compound & space group & system & functional & remark & result & experiment \\
\hline
trigonal Br$_3$Cl$_3$La$_2$ & P-3 & 2/2 superlattice & MACE-MPA-0 (machine-learned potential) & - & formation energy -2.38 eV/atom & - \\
MgZnSe2 & Pmc21 & 1 + 1 superlattice & BLYP+D3 & - & hole mass (harmonic mean over directions) 0.411 m_e & - \\
Sb$_2$SeTe$_2$ & - & freestanding sheet, two monolayers in the same orientation, selenium above antimony & HSE06 & doubtful & ionization potential 4.59 eV & - \\
HfSSe & - & freestanding sheet, two monolayers in the same orientation, sulfur above hafnium & PBE0@PBE & - & calculated smallest direct gap 3.190 eV & - \\
AlGaAs2 & P3m1 & 2 + 2 superlattice & PBEsol & - & calculated band gap 0.93 eV & - \\
monoclinic GeSnTe$_2$ & Cm & - & PBE & - & calculated band gap 0.35 eV & - \\
GeSb$_2$Te$_4$ & - & freestanding sheet, parallel-stacked bilayer with Te directly above non-interfacial Te & LDA & doubtful & work function 4.45 eV & - \\
orthorhombic AlGaInN$_3$ & Pmm2 & 1/1 superlattice & PET-MAD-S 1.6 (machine-learned potential) & - & bulk modulus 178 GPa & - \\
InSe & - & sheet, two layers, turned 180°, Se over In & PBE+D3(BJ) & - & lattice constant a 4.030 Å; mean distance to the nearest neighbour 2.662 Å; height between the outermost atoms 13.77 Å; spacing of the two layers' centres 8.386 Å & - \\
orthorhombic Al$_2$AsBInPSb$_2$ & Pmm2 & 1/1 superlattice & PBEsol & - & formation energy 0.02 eV/atom & - \\
TaInS2 & P-6m2 & - & rSCAN & - & density of states within about 0.4 eV of the Fermi level 0.314 states/eV per atom & - \\
monoclinic MoP$_2$Sb$_2$W & Cm & - & rSCAN & - & volume 18.1 Å³/atom & - \\
Be4IBr6Cl & Pm & 1 + 1 superlattice & PET-OMat-S+D3(BJ) (machine-learned potential) & - & bulk modulus 10 GPa & - \\
rhombohedral CdHgSTe & R3m & - & PET-MAD-S 1.6 (machine-learned potential) & - & formation energy -0.44 eV/atom & - \\
monoclinic GaN$_2$Sc & C2/m & - & PBEsol & - & mean distance from Ga to its 6 nearest neighbours 2.163 Å & - \\
MoSe$_2$ & - & freestanding sheet & LDA & - & formation energy -0.69 eV/atom & - \\
tetragonal Ag$_2$AlInTe$_4$ & I-4 & 1/1 superlattice & MACE-MPA-0 (machine-learned potential) & - & bulk modulus 37 GPa & - \\
orthorhombic BrCaCl & P2$_1$2$_1$2 & 2/2 superlattice & r2SCAN & doubtful & hole mass (harmonic mean over directions) 1.361 m_e & - \\
monoclinic GeSi$_3$Ta$_2$Zr$_2$ & Pm & - & MACE-MPA-0 (machine-learned potential) & doubtful: it relaxed to a cell whose proportions differ from the given one's by over 8% & formation energy -0.40 eV/atom & - \\
orthorhombic IrNi & Pmmn & 2/2 superlattice & PBE & - & density of states within about 0.4 eV of the Fermi level 1.367 states/eV per atom; Drude plasma energy (mean over directions) 5.309 eV; resistivity times mean free path, ρλ (mean over directions) 6.479 10⁻¹⁶ Ω m² & - \\
BrClPt & - & freestanding sheet, bilayer, 0° twist, Br atop Br & r²SCAN+rVV10 & doubtful & work function 5.39 eV & - \\
rhombohedral CdHgSeTe & R3m & - & PBE & - & formation energy -0.36 eV/atom & - \\
cubic Co$_2$Hf & Fd-3m & - & PET-OMat-S (machine-learned potential) & - & volume 13.5 Å³/atom & volume = 13.68 Å³/atom (diffraction) \\
orthorhombic TaWZr & Imma & - & PBEsol & - & density of states within about 0.4 eV of the Fermi level 0.726 states/eV per atom; highest zone-centre vibration of the computed cell 336.8 cm⁻¹ & - \\